Benchmark for Y2Rh3Ge (R-3m)

Lattice constant a: calculated: DFT-r2SCAN 5.571 Å | expt.: 5.552 Å (X-ray diffraction)
Lattice constant c: calculated: DFT-r2SCAN 11.82 Å | expt.: 11.82 Å (X-ray diffraction)